Computed values

A freestanding sheet of PtSSe (P21/m) (1L) was studied in DFT (LDA), where its computed band gap equals 1.40 eV.
Within vdW-DF-cx, a sheet of Zr2WTiSe8 (P2/m) (1 layer) is found to have a computed band gap of 0.00 eV.
Within DFT-PBEsol, the (110) Si3C2Ge surface (C2221) (film thickness 4.5 Å) (remark: doubtful: the gap is so narrow that the bands may be crossed or inverted) is found to have a computed band gap of 0.04 eV.
Within HSEsol, GeSb2SeTe3 (R3m) (remark: doubtful: the step to a band edge, which was taken from another method's bands, may not hold here) is found to have a computed band gap of 0.47 eV.
A freestanding sheet of Sb4Se3S3 (P2/m) (2-layer) was studied in DFT-HSE06, where its computed band gap equals 0.67 eV. In experiments on Sb4Se3S3 (alloy, Pnma), the band gap is 1.33 eV (nanostructure, optical absorption).
Within DFT-PBE, the (010) intermetallic TaNb surface (Cmmm) (film thickness 7.0 Å) is found to have a computed band gap of 0.00 eV.
Within HSE06@PBE, Ga2PAs (Pmn21) is found to have a computed band gap of 1.96 eV. When Ga2PAs (alloy, F-43m) is measured, the band gap is 2.0 eV (300 K).
Within PBE0@PBE, a film with its surfaces parallel to the (100) planes of CsNa2BO3 (≈9 Å thick, O → S substitution at the outermost O sites) is found to have a computed band gap of 3.62 eV.
A sheet of SnPtS2Se2 (Pm) (1 layer) was studied in GLLB-SC, where its computed band gap equals 1.50 eV.
intermetallic WCu (P4/nmm) was studied in DFT-PBE, where its computed band gap equals 0.00 eV.
Within LAK, the (11-20) YSeH surface (P-6m2) (film thickness 3.8 Å) is found to have a computed band gap of 1.54 eV.
Within DFT-HSE06, a (10-10) slab of MgZnSe2 (magnesium zinc selenide) (P63mc) (film thickness 10.8 Å) is found to have a computed band gap of 2.39 eV.
Within DFT-PBE, a (001) slab of SnGe (tin germanide) (Pmma) (18.5 Å film with H-terminated surfaces) is found to have a computed band gap of 0.00 eV.
SnPbGe2F8 (P1) was studied in PBE0, where its computed band gap equals 5.56 eV.
A film with its surfaces parallel to the (10-10) planes of Sc2VN3 (scandium vanadium nitride) (≈8-Å-thick layer, film plane {211} in the underlying cubic frame, outermost Sc exchanged for In) was studied in DFT-r2SCAN, where its computed band gap equals 0.00 eV.
Ga3AlN3P (Cm) was studied in DFT-HSE06, where its computed band gap equals 0.98 eV.
Within PBE0@PBE, BiSbBr6 (R3) is found to have a computed band gap of 3.79 eV.
Hf2SnS2Se4 (Cm) was studied in HSE06@PBE, where its computed band gap equals 1.15 eV.
Within AM05, intermetallic HfPdAl (F-43m) is found to have a computed band gap of 0.00 eV.
Tl2Ga2STe3 (Cmcm) was studied in PBE0@PBE, where its computed band gap equals 1.65 eV.
SnS2 (tin sulfide) (Fd-3m) was studied in GLLB-SC, where its computed band gap equals 2.38 eV. Measurements on SnS2 (berndtite, P-3m1) find a band gap of 2.1 eV.
A freestanding sheet of GeSb2STe3 (R3m) (1L) was studied in DFT-HSE06, where its computed band gap equals 0.62 eV.
Within DFT (LDA), Cu2In2HfSnO8 (Imm2) is found to have a computed band gap of 0.00 eV.
ScAlN2 (P3m1) was studied in DFT-PBEsol, where its computed band gap equals 3.22 eV.
MgV2O6 (magnesium vanadium oxide) (C2/m) was studied in BLYP, where its computed band gap equals 2.42 eV.
Within DFT (LDA), a (11-20) slab of InAlO3 (indium aluminum oxide) (R3c) (film thickness 10.2 Å) is found to have a computed band gap of 1.92 eV.
NaCl-type NaBr was studied in DFT-PBE, where its computed band gap equals 4.23 eV. Measurements on it find a band gap of 7.5 eV (NaCl structure).
the (11-20) GaAlNP surface (P3m1) (film thickness 7.0 Å) was studied in DFT-PBE, where its computed band gap equals 1.14 eV.
the (001) monoclinic ZrO2 surface (P21/c) (film thickness 5.2 Å) was studied in revPBE, where its computed band gap equals 4.05 eV. In the lab, bulk ZrO2 (P21/c) shows a band gap of 5.5 eV.
Within DFT-HSE06, BaCaHfTiO6 (I-4) is found to have a computed band gap of 4.38 eV.
A (100) slab of InGaN2 (indium gallium nitride) (Pmn21) (film thickness 5.0 Å) was studied in RPBE, where its computed band gap equals 0.74 eV. Experiment gives In0.5Ga0.5N (alloy, wurtzite, P63mc) a band gap of 1.75 eV (film, 295 K, optical absorption).
InSb3Se3Te3 (Cm) was studied in HSEsol, where its computed band gap equals 0.31 eV.